How well do first-principles methods describe antiperovskite Fe4N?

Net moment
- experiment: 1.77 μB (saturation moment per atom, γ′, antiperovskite, 0 K)
- experiment: 1.8 μB (saturation moment per atom, approximate, magnetometer)
- calculated, PBEsol: 1.542 μB/atom
- calculated, r2SCANh: 2.252 μB/atom
- calculated, PBE0: 2.282 μB/atom
- calculated, HSE06: 2.261 μB/atom
- calculated, r²SCAN: 2.18 μB/atom
- calculated, BLYP: 2.004 μB/atom
- calculated, MS2: 2.08 μB/atom
- calculated, PBE: 1.994 μB/atom
- calculated, r2SCAN+D3: 2.17 μB/atom
- calculated, OFR2: 2.05 μB/atom
- calculated, optB88-vdW: 1.958 μB/atom
- calculated, optB86b-vdW: 1.94 μB/atom
- calculated, revTPSS: 2 μB/atom
- calculated, r2SCAN0: 2.294 μB/atom

Formation energy
- experiment: -2.55 kcal/mol, or -0.0221 eV/atom (formation enthalpy, 298 K)
- experiment: -10.67 kJ/mol, or -0.02212 eV/atom (formation enthalpy, 298 K)
- experiment: -10.9 kJ/mol, or -0.0226 eV/atom (formation enthalpy, 298 K)
- experiment: -12 kJ/mol, or -0.02487 eV/atom (formation enthalpy, powder, 298 K, oxide-melt solution calorimetry)
- calculated, AM05: -0.042 eV/atom
- calculated, rVV10: 0.004 eV/atom
- calculated, BEEF-vdW, with its ensemble's spread: -0.006 eV/atom
- calculated, SevenNet-0 (machine-learned potential): -0.036 eV/atom
- calculated, HSE06: -0.061 eV/atom
- calculated, r2SCAN+D4: -0.082 eV/atom
- calculated, PBE0: -0.063 eV/atom
- calculated, r2SCAN+rVV10: -0.083 eV/atom
- calculated, PBEsol: -0.071 eV/atom
- calculated, PBE: -0.032 eV/atom
- calculated, r2SCAN0: -0.003 eV/atom
- calculated, LDA: -0.085 eV/atom
- calculated, vdW-DF-cx: -0.095 eV/atom
- calculated, BLYP: -0.011 eV/atom

Young's modulus
- experiment: 159 GPa (powder, nanoindentation)
- calculated, r²SCAN: 58 GPa